{"formula": "HfZrIn6", "sg": "I4mm", "xc": "DFT (PBEsol)", "density of states within about 0.2 eV of the Fermi level [states/eV per atom]": 0.280}
{"formula": "orthorhombic CuBePI", "sg": "Pmm2", "case": "under 1 GPa", "xc": "DFT (r2SCAN)", "density of states within about 0.2 eV of the Fermi level [states/eV per atom]": 0.268, "mean Fermi velocity [10⁵ m/s]": 4.711}
{"formula": "orthorhombic Nb2CAs", "sg": "Pmc2_1", "case": "under 4.5 GPa", "xc": "r2SCAN+rVV10", "density of states within about 0.2 eV of the Fermi level [states/eV per atom]": 0.390}
{"formula": "tetragonal Zr2Co2In", "sg": "P4/mbm", "xc": "DFT-LDA", "density of states within about 0.2 eV of the Fermi level [states/eV per atom]": 0.891}
{"formula": "Cd3In", "sg": "I4/mmm", "case": "at 8 GPa", "xc": "DFT-LDA", "density of states within about 0.2 eV of the Fermi level [states/eV per atom]": 0.312, "mean Fermi velocity [10⁵ m/s]": 14.53}
{"formula": "rhombohedral PbRuO3", "sg": "R3m", "xc": "DFT (PBE)", "remark": "not the ground state; doubtful", "density of states within about 0.2 eV of the Fermi level [states/eV per atom]": 0.503}
{"formula": "orthorhombic Sc2PBr", "sg": "Fmmm", "case": "under 3 GPa", "xc": "DFT (r2SCAN)", "density of states within about 0.2 eV of the Fermi level [states/eV per atom]": 0.573}
{"formula": "AuGaSeTe", "sg": "P4/mmm", "xc": "optB88-vdW", "remark": "doubtful", "density of states within about 0.2 eV of the Fermi level [states/eV per atom]": 0.639}
{"formula": "hexagonal LaMn2Ni3", "sg": "P6/mmm", "xc": "revPBE", "density of states within about 0.2 eV of the Fermi level [states/eV per atom]": 0.763, "spin polarisation near the Fermi level [%]": -17.65, "largest spin moment on one atom [μB]": 3.069}
{"formula": "cubic Nb6AlSb", "sg": "Pm-3", "xc": "WC", "density of states within about 0.2 eV of the Fermi level [states/eV per atom]": 1.346}
{"formula": "Nb2GeSn", "sg": "P-6m2", "xc": "DFT (r2SCAN)", "density of states within about 0.2 eV of the Fermi level [states/eV per atom]": 0.725}
{"formula": "orthorhombic FeNi3", "sg": "Cmmm", "xc": "revTPSS", "density of states within about 0.2 eV of the Fermi level [states/eV per atom]": 0.951, "spin polarisation near the Fermi level [%]": -68.12, "largest spin moment on one atom [μB]": 2.730, "measured": "FeNi3 (Pm-3m): ordered moment = 2.97 μB (for Fe, neutron diffraction)"}
{"formula": "SnSeTe", "sg": "P3m1", "xc": "LDA (VWN)", "density of states within about 0.2 eV of the Fermi level [states/eV per atom]": 0.527, "mean Fermi velocity [10⁵ m/s]": 7.185}
{"formula": "orthorhombic W2Ni3Co3", "sg": "Amm2", "case": "same cell size and shape as W2Rh3Co3", "xc": "DFT (PBEsol)", "density of states within about 0.2 eV of the Fermi level [states/eV per atom]": 0.897, "spin polarisation near the Fermi level [%]": 4.95, "largest spin moment on one atom [μB]": 0.189}
{"formula": "α-WSi2", "case": "[001] axis strained uniaxially by -2%", "xc": "DFT (PBE)", "density of states within about 0.2 eV of the Fermi level [states/eV per atom]": 0.079}
{"formula": "monoclinic CoAuNi2Si4", "sg": "Pm", "case": "(001)-plane biaxial strain: -3%", "xc": "DFT-LDA", "density of states within about 0.2 eV of the Fermi level [states/eV per atom]": 0.334}
{"formula": "Ti2CoCu", "sg": "P4/mmm", "case": "+2.25% shear strain between [100] and [001]", "xc": "BLYP", "density of states within about 0.2 eV of the Fermi level [states/eV per atom]": 1.295, "spin polarisation near the Fermi level [%]": -1.51}
{"formula": "Sn2TeS2Se", "case": "ultrathin sheet", "xc": "DFT (PBEsol)", "density of states within about 0.2 eV of the Fermi level [states/eV per atom]": 0.206}
{"formula": "orthorhombic ZrTiSi2", "sg": "Pmmm", "xc": "DFT (PBEsol)", "density of states within about 0.2 eV of the Fermi level [states/eV per atom]": 0.525, "mean Fermi velocity [10⁵ m/s]": 4.407}
{"formula": "RuIr5", "sg": "C2/m", "case": "-3.6% uniaxial strain along [001]", "xc": "optB88-vdW", "density of states within about 0.2 eV of the Fermi level [states/eV per atom]": 0.845}
{"formula": "InGaNSb", "sg": "Pmm2", "xc": "rev-vdW-DF2", "density of states within about 0.2 eV of the Fermi level [states/eV per atom]": 0.308, "mean Fermi velocity [10⁵ m/s]": 7.050}
{"formula": "trigonal InGaSb2", "sg": "P3m1", "xc": "r2SCAN+rVV10", "remark": "doubtful", "density of states within about 0.2 eV of the Fermi level [states/eV per atom]": 0.013}
{"formula": "orthorhombic BaSrRu2O6", "sg": "Imm2", "xc": "DFT (PBEsol)", "density of states within about 0.2 eV of the Fermi level [states/eV per atom]": 0.488, "spin polarisation near the Fermi level [%]": -10.71, "largest spin moment on one atom [μB]": 1.170}
{"formula": "Ce4AuZnCu2", "sg": "Pmmm", "case": "on the lattice of Ce4AuCdCu2", "xc": "DFT (PBE)", "density of states within about 0.2 eV of the Fermi level [states/eV per atom]": 2.527, "spin polarisation near the Fermi level [%]": 39.81, "largest spin moment on one atom [μB]": 0.428}